As measured, Ga2Se3 (Cc) has a volume of 24.56 Å³/atom (diffraction). r2SCAN meta-GGA gives β-gallium(III) selenide (Cc, monoclinic) a volume per atom of 25.2 Å³/atom.